Computed values

Crystal & Space group & Case & experimental value & Theory & Remark & Theoretical electronic band gap [eV] \\
\hline
stannic sulfide & - & 2D form & - & HSEsol & - & 2.30 \\
ScBi2AlO6 & R3, no. 146 & - & - & PW91 & - & 2.73 \\
silicon monophosphide & - & 2D form & - & PBEsol+D3(BJ) & - & 1.64 \\
Sn2CSi5 & Cmm2, no. 35 & at 2 GPa & - & PBE0 & doubtful: the k-points may have missed a band edge, or a crossing of bands & 0.42 \\
In6GaPAs6 & Imm2, no. 44 & +2.4% shear strain between [010] and [001] & - & DFT-PBE & - & 0.00 \\
HgZn7Te8 & Pm & +3% biaxial strain in the (010) plane, other dimensions held & - & PBE0@PBE & - & 1.96 \\
ordered InTe0.25Se0.25S0.5 & P3m1, no. 156 & - & - & GW (G0W0@PBE) & - & 0.78 \\
ordered KTa0.5Nb0.5O3 & P4/mmm, no. 123 & - & KTa0.5Nb0.5O3 (alloy): band gap = 3.6 eV & GW (G0W0@PBE) & - & 2.59 \\
V4CN3 & P3m1, no. 156 & -2.25% uniaxial strain along [11-20] & - & DFT-PBEsol & - & 0.00 \\
NiZnPb2 & P-3m1, no. 164 & - & - & DFT-PBEsol & - & 0.00 \\
ordered Sc0.5In0.25Al0.25N & R-3m, no. 166 & - & - & HSE03 & - & 2.37 \\
Cs2AgCoF6 & Fm-3m & - & - & DFT-PBE & - & 0.00 \\
elemental sulfur & Pnnm, no. 58 & - & S (Fddd): band gap = 2.5 eV & PBEsol+D3(BJ) & - & 1.99 \\
indium(II) sulfide & R3m, no. 160 & - & InS (orthorhombic, Pnnm): band gap = 1.9 eV & HSEsol & - & 1.36 \\
nickelous iodide & C2/m, no. 12 & -0.8% uniaxial strain along [100] & unstrained NiI2 (C2/m): band gap = 1.58 eV (7 K, photocurrent spectroscopy) & rVV10 & - & 0.16 \\
ordered Cd0.25Zn0.75S & P-43m, no. 215 & - & Cd0.25Zn0.75S (alloy, P63mc): band gap = 3.2 eV (film, optical absorption) & HSE06@PBE & - & 2.93 \\
Pb2SnTiO6 & P4mm & +2% biaxial strain in the (001) plane & - & DFT-PBE & - & 2.27 \\
Sr2InTaO6 & P4/mmm, no. 123 & - & Sr2InTaO6 (P21/c): band gap = 3.84 eV (powder, diffuse reflectance) & HSE06@PBE & - & 2.52 \\
Cd3InAlO6 & R3m, no. 160 & on the lattice of Zn3InAlO6 & - & DFT-r2SCAN & - & 0.83 \\
ordered Hf0.5Zr0.5O2 & P-4m2, no. 115 & +2.4% biaxial strain in the (001) plane & - & SCAN & - & 4.28 \\
BaSrNCl & R3m & on the lattice of BaSrNBr & - & WC & - & 1.65 \\
PbCaFeBiO6 & F-43m, no. 216 & - & - & DFT-PBEsol & - & 0.00 \\
AuBiH4 & Cmmm, no. 65 & at 4.5 GPa & - & DFT (LDA) & - & 0.00 \\
PtTa4C4Sn & P3m1, no. 156 & at 3 GPa & - & DFT-PBEsol & - & 0.00 \\
BiSbSe3 & Cm, no. 8 & - & - & DFT-r2SCAN & - & 0.43 \\
ordered Hf0.5Zr0.25Ti0.25S2 & P-42m, no. 111 & - & - & GW (G0W0@PBEsol) & - & 1.20 \\
ordered Ge0.25Sn0.75O & P4mm, no. 99 & - & - & DFT-r2SCAN & - & 0.89 \\
ordered W0.5Mo0.5Pt & Pmm2, no. 25 & - & - & DFT (LDA) & - & 0.00 \\
ordered Cd2MnSe1.5Te1.5 & Pm, no. 6 & - & - & DFT-PBE & doubtful: the gap is so narrow that the bands may be crossed or inverted & 0.10 \\
Al4PSb3 & Pmm2 & +1% biaxial strain in the (001) plane & - & PBE0 & - & 1.95 \\
ordered Ta0.5Nb0.5As0.5P0.5 & Imm2, no. 44 & -1.6% biaxial strain in the (100) plane & - & PW91 & - & 0.00 \\
Nb2MoRu9 & P4/mmm & at 6 GPa & - & TPSS & - & 0.00 \\